crystal & space group & case & theory & result & measured \\
\hline
Zn$_{4}$S$_{2}$SeTe & Pm & +1.6% [100] uniaxial strain, lateral dimensions fixed & r²SCAN & softest optical mode frequency at q = 0 (negative if unstable) 51.41 cm⁻¹; average high-frequency dielectric constant 6.269; long-wavelength refractive index n$_{∞}$ averaged over polarisation directions 2.504 & - \\
Au$_{4}$SnSb & P4/mmm & - & HSE06 & volume 20.2 Å³/atom & - \\
Ti$_{2}$Ni$_{3}$ & C2/m & - & PBEsol & intrinsic resistivity at 300 K 71.0 μΩ cm & - \\
Zr2TaMo3 & P2/m & - & PBEsol & near-Fermi-level density of states (DOS, window half-width ≈ 0.2 eV) 1.066 states/eV per atom; G$_{VRH}$ 55.94 GPa; isotropic Young's modulus in the Voigt–Reuss–Hill (VRH) scheme 152.3 GPa; free-carrier plasma energy averaged over all directions 6.862 eV; ρ$_{0λ}$ averaged over transport directions 6.002 10⁻¹⁶ Ω m²; VRH Poisson's ratio 0.361 & - \\
magnesium telluride (MgTe) & R$\bar{3}$m & - & LDA & volume 30.9 Å³/atom & MgTe (P63mc): volume = 32.42 Å³/atom (diffraction) \\
InAl3Sb4 & P-43m & at 2 GPa & GW (G0W0@HSE06) & computed band gap 1.60 eV & - \\
ZrNiZnAl & P$\bar{6}$m2 & - & r²SCAN & ρ 6.522 g/cc; average nearest-neighbor distance ⟨d$_{NN}$⟩ 2.552 Å; cell length a 4.199 Å; c 8.079 Å; ⟨d$_{NN}$⟩ (Zn site, 11-fold coordination) 2.696 Å & - \\
Cd$_{3}$TiRh$_{4}$ & P4/mmm & - & PET-OMat-S (machine-learned potential) & G$_{VRH}$ 53.59 GPa; isotropic Young's modulus in the Voigt–Reuss–Hill (VRH) scheme 143.4 GPa; second-order elastic constant C$_{11}$ 233.5 GPa; second-order elastic constant C$_{12}$ 83.55 GPa; second-order elastic constant C$_{13}$ 127.9 GPa; second-order elastic constant C$_{33}$ 185.1 GPa & - \\